First-principles data

formula  symmetry  system  method  calculated band gap [eV]  measured
arsenic sulfoiodide (AsSI)  P3m1  on the lattice of SbSI  GW (G0W0@r2SCAN)  2.0  -
chalcopyrite BeSnP₂  -  -  HSE06 hybrid DFT  1.7  -
chalcopyrite zinc tin arsenide  -  -  vdW-DF-C09  0.0  band gap = 0.67 eV
Si₂S₃  R-3m  on the lattice of Ge2S3  rev-vdW-DF2  0.0  -
ordered BeS₀.₅Se₀.₅  I-42d  +1.6% uniaxial strain along [100]  RS-DDH  3.9  -
ordered AlP₀.₅As₀.₅  P-4m2  at 4 GPa  HSE06 hybrid DFT  1.8  -
RbPdO₆Br  P312  on the lattice of CsPdO6Br  GW (G0W0@HSE06)  4.1  -
H₄PF  P-43m  -  r2SCANh  6.5  -
ordered Mg₀.₂Cd₀.₈Te  I-4m2  -  r2SCAN+D4  1.5  -
YHfNb2Ge2  P4mm  -  HSE06 hybrid DFT  0.0  -
CaSF  C2/m  on the lattice of BaSF  HSEsol+SOC  2.7  -
PNO  I212121  +1% biaxial strain in the (010) plane  DFT (PBEsol)  5.0  -
InGa₅N₅Sb  P3m1  -  HISS  0.0  -
Fr2SbIBr4  I4mm  -  HSE06 hybrid DFT  3.3  -
Pt₂B  P6₃/mmc  +1.5% biaxial strain in the (0001) plane  r2SCAN+SOC  0.0  -
hcp Ag  P63/mmc  +2% biaxial strain in the (11-20) plane  HSE06 hybrid DFT  0.0  unstrained Ag (phase not stated): band gap = 0 eV (a metal, no gap)
WSnO4  P213  -  DFT (PBEsol)  3.6  band gap = 2.7 eV (β, approximate)
In₄BSb₅  R3m  -  HSE06 hybrid DFT  0.0  -
SrCu₂SiAs  I4mm  on the lattice of SrPd2SiAs  HSE12s  0.0  -
BaSnZnSb₂  Cmc2₁  at 3 GPa  HSE03  0.0  -
ordered Ga₀.₆Al₀.₄P₀.₄As₀.₆  R3m  -  DFT (PBEsol)  1.1  -
BaMg  Pmma  -  AM05  0.0  -
BaAl2O4  P6322  +5.4% shear strain between [1-100] and [0001]  HSE06 hybrid DFT  5.7  BaAl2O4 (P63): optical gap = 6.5 eV (roughly, at 10 K, by ultraviolet excitation spectroscopy, on a powder)
cubic aluminum nitride  F-43m  at 1.5 GPa  DFT (PBEsol)  3.2  AlN (zincblende, F-43m) at ambient pressure: band gap = 5.34 eV
KGeO₃  P4mm  -  HSE06 hybrid DFT  0.0  -
TaTiNb₄Si₄  P4/m  -0.5% biaxial strain in the (001) plane  HSE06 hybrid DFT  0.0  -
ZnPd₂Cu  Fm-3m  +1.6% biaxial strain in the (110) plane  MN15-L  0.0  -
V₂PdCu  P4/mmm  -  HSE06 hybrid DFT  0.0  -
Na₂HgSe₂  I4/mmm  +0.8% biaxial strain in the (001) plane  HSE06 hybrid DFT  2.0  -
ordered YSc₀.₅In₀.₅N₂  I4/mmm  at 9 GPa  DD-RSH-CAM  1.7  -
CaAgCuSi2  I-4m2  at 4.5 GPa  AM05  0.0  -
ZrNb₂ReS₈  P3m1  +1.6% biaxial strain in the (0001) plane  HSE06+D3(BJ)  0.0  -